Computed values

At the DFT (PBEsol) level, Ba3HfO9Ti2 (space group Amm2) (ε_biax = -2.25% in the (010) plane, all other strains zero) shows a harmonic average of the effective mass of holes over crystal directions of 1.223 m_e, an energy relative to the unstrained structure of 17.51 meV/atom and an average of the two in-plane principal stresses (tension taken as positive) of -9.518 GPa.
In the lab, HfCoGa2 (I4mm) shows a volume of 15.17 Å³/atom (diffraction). At the r2SCAN meta-GGA level, HfCoGa2 (space group Cmcm) shows an atomic volume of 14.9 A^3/atom.